At the r2SCAN+rVV10 level, Na2Sr3NdCuZn4Si5 [R3m] shows a volumetric mass density of 4.32 g cm⁻³, a decomposition energy (negative if stable) of 48 meV atom⁻¹ and a density of states at the Fermi energy of 0.21 per eV per atom. According to DFT-r2SCAN, the (0001) Au3Ti6N4 surface [P-31m] has a workfunction of 4.25 eV. At the DFT-r2SCAN level, the (10-11) surface of AlNbN2 [P63mc] (remark: may be polar) shows a γ_surf of 2.02 J/m^2. According to DFT-r2SCAN, MnRh2Al4 [R-3m] has a modulus of elasticity in shear of 80 GPa and a Young's modulus of elasticity of 203 GPa. According to DFT-r2SCAN, A15 Mo3Ga [Pm-3n] has a modulus of elasticity in shear of 127 GPa and a Young's modulus of elasticity of 326 GPa. According to r2SCAN+U, Sm2MnRhO6 [P21/c] (remark: 4f moments left out) has a maximum local moment m_max of 3.30 Bohr magnetons, a net magnetization of 0.00 T and an energetic preference for ferromagnetism over the lowest-lying alternative ordering of -8 meV per magnetic atom. At the r2SCANh level, Ag15B16AtO32 [P1] shows a mean atomic volume of 14.8 A^3/atom. At the DFT-r2SCAN level, CaRhO3 [C2/m] (remark: the magnetic order is undecided) shows a total magnetic moment per atom of 0.20 μB per atom. According to r2SCAN, with faces that a learned potential relaxed and DFT didn't, AlTiO3F [P42/m] has a 5 nm particle formation energy from slabs optimized with a machine learning potential rather than DFT of -3.323 eV atom⁻¹. According to r2SCAN+rVV10, gallium arsenate [Cmcm] has a mean atomic volume of 11.0 A^3/atom. Measurements on GaAsO4 (P3121) find a volume of 13.63 Å³/atom (293 K, diffraction). At the DFT-r2SCAN level, CdZnIn4Se4S4 [F-43m] shows an E_form of -0.77 eV atom⁻¹. At the DFT-r2SCAN level, Rb3Bi2(PO4)3 [C2/c] shows an E_form of -2.23 eV atom⁻¹.